Simulation summary

| Crystal | Symmetry | System | Theory | Remark | Result | experiment |
|---|---|---|---|---|---|---|
| InGa3Te4 | P3m1 | - | HSE06@PBE | - | calculated minimum direct energy gap 0.834 eV | - |
| cubic perovskite magnesium titanium trioxide | - | - | PBE+U | - | B0 180 GPa | MgTiO3 (R-3): bulk modulus = 161 GPa (single crystal, high-pressure single-crystal X-ray diffraction) |
| Mg2PtO4 | Imma | -2.25% uniaxial strain along [001], other dimensions held | LDA | - | mh* (harmonic average over directions) 1.537 mₑ; E_strained − E_unstrained 3.683 meV/atom; uniaxial stress σ (positive in tension) -4.382 GPa | - |
| cubic perovskite caesium tin chloride | - | - | HSE06@PBE | - | calculated minimum direct energy gap 1.323 eV | band gap = 2.83 eV (cubic perovskite, powder, 300 K, UV-visible diffuse reflectance) |
| Mg10GaBi | C2 | - | SevenNet-0 (machine-learned potential) | - | GH 7.17 GPa; Hill-averaged Young's modulus 20.23 GPa | - |
| BaCaTi2O6 | P4/mmm | +0.5% biaxial strain in the (001) plane | rigid-ion Morse (force field) | without LO-TO splitting | highest optical phonon frequency at Γ 763 1/cm | - |
| tetragonal Ruddlesden-Popper Sr3Hf2O7 | I4/mmm | -1.2% uniaxial strain along [110] | GGA-PBE | - | cell parameter a 4.115 Å; lattice parameter c 21.08 Å; ρ_calc 6.811 g/cm³; average nearest-neighbor distance ⟨dNN⟩ 2.195 Å; min. Hf–1NN distance 2.058 Å; longest Hf–X distance (X = first-shell neighbor) 2.096 Å | - |
| CdCl2-type nickelous chloride | R-3m | -1% biaxial strain in the (0001) plane | LDA | - | mh* (harmonic average over directions) 1.190 mₑ; max. atomic spin moment ms 1.411 μB | unstrained NiCl2 (CdCl2 type, R-3m): ordered moment = 2.11 μB (for Ni) |
| VWSSe3 | P3m1 | - | PBE+D3(BJ) | - | average DOS within approximately ±0.2 eV of the Fermi level 0.215 states/eV per atom; spin polarisation in the vicinity of the Fermi level -24.33 %; max. atomic spin moment ms 0.812 μB | - |
| TaNbN2 | P321 | - | SevenNet-l3i5 (machine-learned potential) | - | elastic modulus C44 153.0 GPa; Poisson's ratio νH in the Hill approximation 0.305; longitudinal wave velocity of the polycrystalline aggregate 6.348 km/s; polycrystalline transverse sound velocity 3.363 km/s; Debye temperature (elastic) 492.7 K | - |
| TiO2 | Fd-3m | +2.25% biaxial strain in the (001) plane | GGA-PBE | - | mean high-frequency relative permittivity 3.189; zero-frequency electronic refractive index (directional average) 1.786; optical birefringence (extraordinary minus ordinary) -0.053 | unstrained TiO2 (phase not stated): refractive index = 2.72 (powder, at 589 nm, pigment); unstrained TiO2 (rutile, P42/mnm): electronic permittivity = 7, size of the birefringence = 0.287 (mean value) |
| stannous selenide | - | two-dimensional structure, -1% biaxial strain in its plane | revPBE | - | mh* (harmonic average over directions) 0.181 mₑ; E_strained − E_unstrained 1.293 meV/atom; mean in-plane stress (σxx + σyy)/2 (negative in compression) -0.438 N/m | - |
| AgI | F-43m | started as I-4m2 | PBE+D3(BJ) | - | ρ_calc 5.687 g/cm³; average nearest-neighbor distance ⟨dNN⟩ 2.813 Å; cell parameter a 6.497 Å; minimum nearest-neighbour distance for Ag 2.813 Å | density = 5.688 g/cm³ (miersite, X-ray density), a = 6.486 Å (zincblende, 300 K) |
| CuAu-ordered GaInP2 | - | +0.8% biaxial strain in the (001) plane | GFN1-xTB (tight binding) | - | E_strained − E_unstrained 0.904 meV/atom; mean in-plane normal stress in the tension-positive convention 0.738 GPa | - |
| CoAg2Cu | P-6m2 | +0.5% biaxial strain in the (0001) plane | GGA-PBE | - | (0001) out-of-plane strain -0.400 % | - |
| Sr2HfNbO6 | P4/mmm | at 6 GPa | WC | - | average DOS within approximately ±0.2 eV of the Fermi level 0.209 states/eV per atom | - |
| Na2Hf3Cl8 | R3m | - | r²SCAN | - | V/N 23 Å^3/atom | - |
| hafnium germanate | P-4m2 | - | GGA-PBEsol | doubtful | wavenumber of the lowest-lying optical phonon at the Brillouin zone centre (negative if imaginary) -89.94 1/cm; mean high-frequency relative permittivity 5.798; zero-frequency electronic refractive index (directional average) 2.408 | - |
| fluorite-type PtSn2 | - | -0.8% biaxial strain in the (001) plane | PET-OMat-S (machine-learned potential) | - | V/N 23 Å^3/atom | unstrained PtSn2 (Fm-3m): volume = 22.19 Å³/atom (diffraction) |
| Al3NO3 | R-3m | +2% uniaxial strain along [0001], other dimensions held | GGA-PBEsol | - | average nearest-neighbor distance ⟨dNN⟩ 1.868 Å; min. Al–1NN distance 1.844 Å; longest Al–X distance (X = first-shell neighbor) 1.990 Å | - |
| indium orthoniobate | Cmmm | +3.6% biaxial strain in the (010) plane, other dimensions held | GGA-PBEsol | - | average nearest-neighbor distance ⟨dNN⟩ 2.051 Å; min. In–1NN distance 2.213 Å; longest In–X distance (X = first-shell neighbor) 2.242 Å | - |
| Pd2NiSn | Pmmn | - | GGA-PBEsol | - | average DOS within approximately ±0.2 eV of the Fermi level 0.498 states/eV per atom | - |
| MgZnO2 | P-6m2 | +1.6% uniaxial strain along [0001], other dimensions held | GGA-PBEsol | - | wavenumber of the lowest-lying optical phonon at the Brillouin zone centre (negative if imaginary) 175.4 1/cm; mean high-frequency relative permittivity 3.958; zero-frequency electronic refractive index (directional average) 1.990 | - |
| magnesium metagermanate ilmenite | - | - | PET-OMat-S (machine-learned potential) | - | B0 163 GPa | bulk modulus = 195 GPa (ilmenite, diamond-anvil powder XRD) |